Computed values

When tetragonal CuMg30MnO32 (space group P4/mmm) is calculated with r²SCAN+U, the cell volume per atom is 9 Å^3/atom.
We ran r²SCAN+rVV10 on monoclinic SbS2 (space group P2_1) and found that its cell volume per atom is 24 Å^3/atom.
When monoclinic CeTi2O6 (space group C2/c) is calculated with r²SCAN+rVV10, the cell volume per atom is 12 Å^3/atom. When it is measured, the volume is 12.28 Å³/atom (diffraction).
When monoclinic Bi4ZnO9 (space group P2/c) is calculated with r2SCAN meta-GGA, the cell volume per atom is 14 Å^3/atom.
When cubic Tb3Sb5O12 (space group I-43m) is calculated with r2SCAN meta-GGA, the cell volume per atom is 16 Å^3/atom.
When Cd5SeS4 (space group P63mc) (no spin) is calculated with r²SCAN+rVV10, the cell volume per atom is 26 Å^3/atom.
When monoclinic Al2Sn2O7 (space group C2/c) is calculated with HSE06 hybrid DFT, the cell volume per atom is 13 Å^3/atom.
When monoclinic NdTa3O9 (space group P2_1/m) is calculated with r²SCAN+rVV10, the cell volume per atom is 12 Å^3/atom. Experiment gives it a volume of 12.79 Å³/atom (diffraction).
When hexagonal Hf3Ti7Ga3Sb3 (space group P-62m) is calculated with r2SCAN meta-GGA, the cell volume per atom is 18 Å^3/atom.
We ran HSE06 hybrid DFT on monoclinic Pr2W3O12 (space group C2/c) and found that its cell volume per atom is 15 Å^3/atom.
When tetragonal Li2CaGeO4 (space group I-42m) is calculated with HSE06 hybrid DFT, the cell volume per atom is 11 Å^3/atom. Measurements on it find a volume of 10.89 Å³/atom (diffraction).
When Ca3Ir4Ge4 (space group I-43m) is calculated with r2SCAN meta-GGA, the cell volume per atom is 20 Å^3/atom.
We ran r2SCAN meta-GGA on hexagonal ScCu2 (space group P6/mmm) and found that its cell volume per atom is 15 Å^3/atom.
When orthorhombic BaGe2O5 (space group Cmce) is calculated with GGA-PBEsol, the cell volume per atom is 12 Å^3/atom.
We ran r2SCAN meta-GGA on tetragonal HoFe2B2 (space group I4/mmm) and found that its cell volume per atom is 12 Å^3/atom.
When orthorhombic Sc3S4 (space group Cmmm) is calculated with r2SCAN meta-GGA, the cell volume per atom is 20 Å^3/atom.
When cubic In3SbTe3 (space group I4_132) is calculated with r²SCAN+rVV10, the cell volume per atom is 31 Å^3/atom.
When AgMgGaSe3 (space group Cm) is calculated with r²SCAN+rVV10, the cell volume per atom is 25 Å^3/atom.
When trigonal InSnSb (space group P3m1) is calculated with r²SCAN+rVV10, the cell volume per atom is 29 Å^3/atom.
We ran r2SCAN meta-GGA on cubic IrIn (space group Pm-3m) and found that its cell volume per atom is 17 Å^3/atom.
We ran r2SCAN meta-GGA on hexagonal Mg4Pt2GaGe (space group P-6m2) and found that its cell volume per atom is 18 Å^3/atom.
We ran r2SCAN meta-GGA on YScSe3 (space group Cmcm) and found that its cell volume per atom is 24 Å^3/atom.
When tetragonal V2Ni (space group P4_2/mnm) is calculated with r2SCAN meta-GGA, the cell volume per atom is 12 Å^3/atom.
When hexagonal CaScTl (space group P6_3/mmc) is calculated with r2SCAN meta-GGA, the cell volume per atom is 26 Å^3/atom.